Calculations on BaHgSe2 (C2/m) with r2SCAN+rVV10 yield a modulus of elasticity in shear of 14 GPa and a Young's modulus of elasticity of 35 GPa. With DFT (r2SCAN), we obtain for KMgPO4 (potassium magnesium phosphate) (P2_1/c) a magnetic moment of 0.00 μB/atom. Calculations on Ba2VO4 (I4/mmm) with r2SCAN+U yield a mean atomic volume of 15.2 A^3/atom. With r2SCAN+U+rVV10, we obtain for KNaMn2O4 (C2/m) a maximum local magnetic moment of 3.33 Bohr magnetons, a μ0M of 0.00 T and an energy gain of the FM state over the most stable alternative spin configuration of -46 meV per magnetic atom. Calculations on AlRuReO6 (P4_2nm) with DFT (r2SCAN) yield a mean atomic volume of 9.9 A^3/atom. With r2SCAN+rVV10, we obtain for BaNiSb (P-6m2) a crystal density of 6.37 g/cm³, an energy relative to competing phases of 123 meV/atom, a cohesive energy (E_coh) of 4.01 eV/atom and a Fermi-level density of states of 0.85 per eV per atom. Calculations on RaCu2S2 (I4/mmm) with hybrid DFT (HSE06) yield a calculated Eg (direct) of 1.67 eV. With DFT (r2SCAN), we obtain for RbK2GdV2O8 (P-3m1) a mean atomic volume of 16.9 A^3/atom. Measurements on RbK2GdV2O8 (P-3m1) find a volume of 17.03 Å³/atom (diffraction). Calculations on RbCrO2 (R-3m) with DFT (r2SCAN) yield a magnetic moment of 0.00 μB/atom. With r2SCAN+rVV10, we obtain for TlAlBr4 (Pnna) a magnetic moment of 0.00 μB/atom. Calculations on Cs2Ga2GeSb4 (Ibam) with DFT (r2SCAN) yield a mean atomic volume of 36.3 A^3/atom. With DFT (PBE), we obtain for BaZnAsH (P4/nmm) a calculated Eg (direct) of 0.24 eV. Calculations on Mn2Be12C7 (R-3) with DFT (r2SCAN) yield a crystal density of 3.15 g/cm³, an energy relative to competing phases of 191 meV/atom and a cohesive energy (E_coh) of 5.08 eV/atom. Calculations on Cs2WO4 (cesium tungstate) (Fd-3m) with hybrid DFT (HSE06) yield a calculated Eg (direct) of 5.36 eV. Calculations on Mg3Mn2Cr2Se7 (Immm) with r2SCAN+rVV10 yield a formation energy per atom of -1.05 eV/atom. With rev-vdW-DF2, we obtain for Au3PSe (R3m) a mean atomic volume of 21.5 A^3/atom. With r2SCAN+U, we obtain for Ag2NiFeO4 (C2/m) a mean atomic volume of 12.0 A^3/atom. Calculations on the (111) surface of C15 LaOs2 with DFT (r2SCAN) yield a surface energy of 1.33 J/m^2. With DFT (PBE), we obtain for Na2CoGeO4 (Pc) a maximum local magnetic moment of 2.34 Bohr magnetons, a μ0M of 0.32 T and an energy gain of the FM state over the most stable alternative spin configuration of 1 meV per magnetic atom. Experiment gives Na2CoGeO4 (phase not stated) an ordered moment of 3 μB (for Co, 1.2 K). With r2SCAN+rVV10, we obtain for Tl6AsCl3 (R-3c) a magnetic moment of 0.00 μB/atom. Calculations on MnS (manganese(II) sulfide) (P6_3/mmc) with hybrid DFT (HSE06) yield a mean atomic volume of 17.6 A^3/atom. Measurements on MnS (F-43m) find a volume of 21.95 Å³/atom (diffraction). With DFT (PBE), we obtain for CsNaTiO3 (Cmcm) a mean atomic volume of 16.4 A^3/atom. Calculations on YFe4Al8 (I4/mmm) with DFT (PBE) yield a crystal density of 4.61 g/cm³, an energy relative to competing phases of -33 meV/atom, a cohesive energy (E_coh) of 4.38 eV/atom and a Fermi-level density of states of 0.47 per eV per atom. Calculations on β-rubidium silanide with DFT (r2SCAN) yield a magnetic moment of 0.00 μB/atom.